At the r2SCAN level, cubic BP (remark: without LO-TO splitting) shows a highest zone-center phonon frequency of 820 cm⁻¹. Experimentally, it has a highest zone-centre phonon of 794 cm⁻¹ (zinc blende, 300 K, Raman scattering).

At the PBE+rVV10L level, GeSi5C6 (space group P3m1) (remark: doubtful: it includes the strain energy of another functional's geometry) shows a formation energy of -0.15 eV per atom.

According to PBEsol, perovskite AlCTi3 has a density of states within about 0.2 eV of the Fermi level of 0.585 states/eV per atom.

At the PBE+D3(BJ) level, gamma-GaSe shows a formation energy of -0.56 eV per atom. Experiment gives GaSe (phase not stated) a formation enthalpy of -146.4 kJ/mol (298 K).